First-principles data

Formula, Space group, Case, observed, Method, Remark, Result
Al4P2AsSb, Pmm2, -, -, SevenNet-l3i5 (machine-learned potential), without LO-TO splitting, top zone-centre optical mode 375 cm⁻¹
Si2GeO6, C222, -2% biaxial strain in the (010) plane, -, PBE+D3(BJ), -, V/N 14.4 Å^3/atom
CaGa2, P6/mmm, -, -, PET-OMat-S (machine-learned potential), -, V/N 22.3 Å^3/atom
Fe3PtNi8, Pmmm, -, -, r2SCAN, -, V/N 11.3 Å^3/atom
CdHgZn2S4, P3m1, P3m1 order with 40% unlike pairs, -, PBEsol, -, "E − E(P3m1 order, 20% unlike pairs) -0.040 meV per atom"
Ta3Zn, Pmm2, on the lattice of Hf3Zn, -, vdW-DF-cx, -, DOS within ~0.2 eV of E_F 0.916 states/eV per atom; average Fermi velocity 2.907 10⁵ m/s
Ge3Sn, P-3m1, +1.6% biaxial strain in the (0001) plane, -, GFN1-xTB (tight binding), -, strain energy 3.900 meV per atom; ⟨σ_∥⟩ (tension positive) 1.542 GPa
LaCrO3, Pm-3m, -, -, r2SCAN, not the ground state, magnetic moment per atom 0.60 Bohr magnetons per atom
Mg2OS, P-6m2, at 10 GPa, -, PBE, -, V/N 12.6 Å^3/atom
α-Si3N4, -, +4.5% shear strain between [11-20] and [0001], "unstrained Si3N4 (P31c): optical gap 5.6 eV (powder, diffuse reflectance edge)", GFN1-xTB (tight binding), -, computed lowest direct band-gap energy E_dir 5.112 eV
NaPO3, R3m, -, NaPO3 (P21/c): volume 13.00 Å³/atom (diffraction), LDA, -, V/N 13.2 Å^3/atom
CuCoPtNi, Pmmm, -, -, PET-OMat-S (machine-learned potential), -, G_H 73.70 GPa; Young's modulus (Voigt–Reuss–Hill average) 193.5 GPa; Poisson's ratio (Hill) 0.313; v_L (polycrystal) 4.636 km s⁻¹; transverse wave speed c_T in a polycrystalline solid 2.421 km s⁻¹; θ_D from the mean sound velocity 348.2 K
AuInO2, P4mm, -, -, PBE, doubtful: it includes the strain energy of another functional's geometry, formation enthalpy -0.31 eV per atom
CsFeMo2O8, P-3m1, -, -, PBE+U, -, magnetic moment per atom 0.42 Bohr magnetons per atom
HfO2, P42/nmc, +2% biaxial strain in the (001) plane, -, PBE, -, strain perpendicular to the (001) plane -0.717 %
V2TaTiC4, P2/c, -0.75% biaxial strain in the (100) plane, -, PBE, -, DOS within ~0.4 eV of E_F 0.416 states/eV per atom; strain energy 2.129 meV per atom; ⟨σ_∥⟩ (tension positive) -4.677 GPa
TiYAl2O6, P4/mmm, -, -, PBE, -, V/N 9.9 Å^3/atom
GaSe, -, sheet, -, HSE06@PBE, -, ionization potential 6.30 eV
BiInSe3, -, "atomically thin sheet, +3% biaxial strain in its plane", -, PBEsol+D3, -, computed bandgap 0.92 eV
Pb2GeSe3, P-3m1, -, -, PBEsol, doubtful, second-order elastic constant C44 54.26 GPa; Poisson's ratio (Hill) 0.246; v_L (polycrystal) 3.671 km s⁻¹; transverse wave speed c_T in a polycrystalline solid 2.131 km s⁻¹; θ_D from the mean sound velocity 237.8 K
Bi4Te3Se3, -, "atomically thin sheet, +0.75% biaxial strain in its plane", -, HSE06@PBE, -, ionization potential 5.97 eV
β-Ge3N4, P63/m, +2% biaxial strain in the (0001) plane, -, PW91, -, computed bandgap 1.63 eV
MgZnO2, P3m1, -0.8% uniaxial strain along [11-20], -, PBE, -, cell length a 3.301 Å; c 5.220 Å; volumetric mass density 4.124 g/cc; avg. NN distance r_NN 1.993 Å; shortest O–X distance (X in the first shell) 1.982 Å; maximum distance from O to its first-shell neighbors 2.008 Å
MoAg, Cmmm, +2% uniaxial strain along [001], -, LDA, -, DOS within ~0.2 eV of E_F 0.734 states/eV per atom; strain energy 1.878 meV per atom; applied uniaxial stress (σ > 0 for tension) 2.547 GPa